First-principles data

Rb3AuI2 (space group Immm)
functional: SG4
energy of formation: -1.01 eV per atom

CsRb2KI4 (space group Cmmm)
functional: DFT (PBEsol)
longitudinal speed of sound in a polycrystal: 2.226 km/s
transverse speed of sound in a polycrystal: 1.199 km/s
elastic Debye temperature: 109.1 K

2H-niobium disulphide
functional: PBEsol+DMFT
largest lasting moment of a d shell in the paramagnet: 0.248 μB
largest instantaneous moment of a d shell: 1.691 μB
mass enhancement of the quasiparticles: 1.177

As2O3 (space group R3m)
functional: BEEF-vdW
volume: 19.5 Å³ per atom
lab value: As2O3 (P21/c): volume 16.34 Å³/atom (298 K, diffraction)

PtAl5 (space group P-3m1), lattice parameters set to NiAl5 values
functional: hybrid DFT (HSE06)
theoretical band gap: 0.00 eV

ZrPd2Ga (space group Fm-3m)
functional: revTPSS
volume: 16.2 Å³ per atom

Ca2PdPtGa4Sn2 (space group Amm2)
functional: DFT (PBEsol)
energy of formation: -0.61 eV per atom

lanthanum oxybromide (LaOBr) (space group P4/nmm)
functional: DFT (r2SCAN)
volume: 21.8 Å³ per atom
lab value: volume 21.07 Å³/atom (diffraction)

BaRu2Sn (space group R-3m)
functional: PBEsol+DMFT
largest lasting moment of a d shell in the paramagnet: 0.367 μB
largest instantaneous moment of a d shell: 1.519 μB
mass enhancement of the quasiparticles: 1.512

Ti2Pd3 (space group C2/m)
functional: MACE-MPA-0 (machine-learned potential)
remark: without LO-TO splitting
top optical phonon: 210 cm⁻¹

MgZnO2 (space group Pmmn), +2% biaxial strain in the (100) plane
functional: rigid-ion Morse (force field)
energy relative to the unstrained cell: 8.030 meV/atom
mean in-plane stress, positive in tension: 6.729 GPa

ordered AlAs0.2Sb0.8 (space group I-4m2)
functional: hybrid DFT (HSE06)
theoretical smallest direct gap: 1.576 eV

In4As3Sb (space group R3m), -1.5% biaxial strain in the (0001) plane
functional: r²SCAN+SOC
energy relative to the unstrained cell: 4.831 meV/atom
mean in-plane stress, positive in tension: -1.748 GPa

stannite Cu2ZnSiTe4 (space group I-42m), under 6 GPa pressure
functional: DFT (PBEsol)
lowest optical phonon at the zone centre (negative if imaginary): 39.28 cm⁻¹

MgCu2SiSSe3 (space group Cm)
functional: MACE-MPA-0 (machine-learned potential)
bulk modulus: 62 GPa

WVRh6 (space group P-6m2)
functional: hybrid DFT (HSE06)
theoretical band gap: 0.00 eV

Sc2In3AlN6 (space group Cmmm)
functional: DFT (PBEsol)
remark: without LO-TO splitting
top optical phonon: 593 cm⁻¹

ZnSc2HfO6 (space group R-3)
functional: MACE-MPA-0 (machine-learned potential)
shear modulus (Hill average): 51.00 GPa
Young's modulus (Hill average): 132.9 GPa
elastic constant C11: 310.8 GPa
elastic constant C12: 108.9 GPa
elastic constant C13: 47.35 GPa
elastic constant C33: 119.8 GPa

ScRhZnCd3 (space group R3m)
functional: DFT (r2SCAN)
energy of formation: -0.19 eV per atom

InAl3P2Bi2 (space group Cmm2)
functional: DFT (r2SCAN)
lowest optical phonon at the zone centre (negative if imaginary): 48.16 cm⁻¹
mean lattice thermal conductivity at 300 K: 12.56 W/(m K)
mean lattice thermal conductivity at 300 K with a single isotope of each element: 12.57 W/(m K)

ordered AgIn0.5Al0.5Te2 (space group I-4)
functional: DFT (r2SCAN)
lattice constant a: 6.447 Å
lattice constant c: 12.47 Å
density: 5.564 g/cm³
mean distance to the nearest neighbour: 2.700 Å

Ti2Ru3Bi2 (space group R3m)
functional: optB88-vdW
theoretical band gap: 0.37 eV

RbTlO2 (space group R-3m)
functional: DFT (LDA)
volume: 15.9 Å³ per atom

Ba2LiAuAs2 (space group P-6m2)
functional: DFT (PBEsol)
remark: without LO-TO splitting
top optical phonon: 350 cm⁻¹